formula & space group & case & functional & V/N [A^3/atom] & measured \\
\hline
tetragonal lanthanum silver oxysulfide & No. 129 & - & LDA & 17 & volume = 18.74 Å³/atom (diffraction) \\
tetragonal ZrPd2Si2 & No. 139 & - & LDA & 15 & - \\
monoclinic Fe6Co4MnNi & No. 12 & - & PET-OMat-S (machine-learned potential) & 11 & - \\
Ga2Al2P3Sb & C2 & - & r2SCAN & 22 & - \\
trigonal Li3Nb2BiO9 & No. 164 & - & HSE06 & 13 & - \\
4H-silicon carbide & - & - & PBEsol+D3(BJ) & 10 & SiC (R3m): volume = 10.35 Å³/atom (diffraction) \\
monoclinic NaAuC2 & No. 12 & - & vdW-DF2 & 19 & - \\
B2 cobalt monosilicide & - & under uniaxial strain of +0.5% in the [001] direction & MS0 & 11 & - \\